Calculated properties

Formula, Symmetry, System, Functional, Remark, Atomic volume [A^3/atom], experimental value
Ti4MoWSe2Te10, Cm, -1% uniaxial strain along [010], r²SCAN+rVV10, -, 26.0, -
BaGe₂Te₃, "P3̄m1, No. 164", -, GGA-PBEsol, -, 30.7, -
CS2, P-3m1, -, r²SCAN+D3(BJ), -, 14.1, -
kyanite (Al₂SiO₅), "P1̄, No. 2", "biaxial ε∥ = +1%, (001) plane", rigid-ion Morse (force field), -, 9.2, unstrained Al2SiO5 (P-1): volume = 9.13 Å³/atom (diffraction)
Zr2HgSn, P4/mmm, -, GGA-PBEsol, -, 21.0, -
Mo₄Co₃Ir, "Pmm2, No. 25", external pressure of 6 GPa, PET-OMat-S (machine-learned potential), -, 13.2, -
NiAs-type NbS, "P6₃/mmc, No. 194", -, HSE, -, 15.3, volume = 15.42 Å³/atom (diffraction)
Sr₂Mn₄Si₃Ge, "Amm2, No. 38", -, SevenNet-0 (machine-learned potential), -, 18.1, -
Zr₂CoNiSi₂, "C2/m, No. 12", uniaxially strained by -0.75% along [100], HSE, -, 14.5, -
InGaPSb, "P222₁, No. 17", "biaxial ε∥ = +3%, (001) plane", SG4, -, 27.4, -
As₂S₂Se, "R3m, No. 160", -, r²SCAN+D3(BJ), -, 21.0, -
In₂GaPAs₂, "Imm2, No. 44", -, r²SCAN, -, 25.5, -
LaTaN₂O, "Fmmm, No. 69", "biaxial ε∥ = +1.5%, (001) plane", PET-MAD-S 1.6+D3(BJ) (machine-learned potential), -, 13.3, -
NpSi, "P2₁/m, No. 11", "biaxial ε∥ = +3%, (100) plane", GGA-PBEsol, doubtful: this method may have relaxed the cell to another structure than the given one, 19.3, unstrained NpSi (Pnma): volume = 21.18 Å³/atom (diffraction)
Nb5Se4, I4/m, +1.5% uniaxial strain along [100], r²SCAN, -, 19.0, -
Fe₂Co₅Zn, "I4/mmm, No. 139", -, r²SCAN, -, 11.4, -
MgPd₃Cu₂, "P3̄m1, No. 164", "biaxial ε∥ = +3%, (101̄0) plane", r²SCAN, -, 14.3, -
TiNbMo₂O₆, "R3, No. 146", -, SevenNet-l3i5 (machine-learned potential), doubtful: it relaxed to a cell whose proportions differ from the given one's by over 8%, 11.9, -
Na₂CdSiSeS₃, "Cm, No. 8", -, r²SCAN, -, 21.6, -
ordered InTe₀.₅Se₀.₅, "P3̄m1, No. 164", -, PET-OMAD-S+D3(BJ) (machine-learned potential), -, 30.1, -
HoNi3B2, P6/mmm, -, LDA+U, not the ground state, 10.5, -
CrZr₂NbN₄, "I4̄m2, No. 119", -, PET-OMat-S (machine-learned potential), -, 11.2, -
NbPd5Si, P4/mmm, -, PET-OMat-S (machine-learned potential), -, 15.6, -
InGa₇Te₂Se₆, "P3m1, No. 156", external pressure of 4 GPa, r²SCAN+D3(BJ), -, 24.1, -
Au2CdSiSeTe3, P1, -, r²SCAN, -, 31.0, -
Co4CdIn3, P4/mmm, -, r²SCAN, -, 14.6, -
delafossite LaCuO2, R-3m, -1.6% biaxial strain in the (10-10) plane, PET-OMat-S (machine-learned potential), -, 17.9, unstrained LaCuO2 (R-3m): volume = 18.10 Å³/atom (diffraction)
Rb2GeBr2I2, I4/mmm, -1% biaxial strain in the (001) plane, LAK, -, 39.7, -
SbSeI, "Pnma, No. 62", "biaxial ε∥ = +0.75%, (001) plane", rev-vdW-DF2, -, 32.3, unstrained SbSeI (Pnma): volume = 31.15 Å³/atom (diffraction)
AgPtCuAl₅, "P4mm, No. 99", uniaxially strained by +1.5% along [001], SevenNet-l3i5 (machine-learned potential), -, 15.4, -
In₃VO₇, "R3m, No. 160", "biaxial ε∥ = -1%, (0001) plane", r²SCAN, -, 14.7, -
C₂H₄N₂S₂, "P2₁/c, No. 14", external pressure of 4 GPa, r²SCAN+D4, -, 10.2, -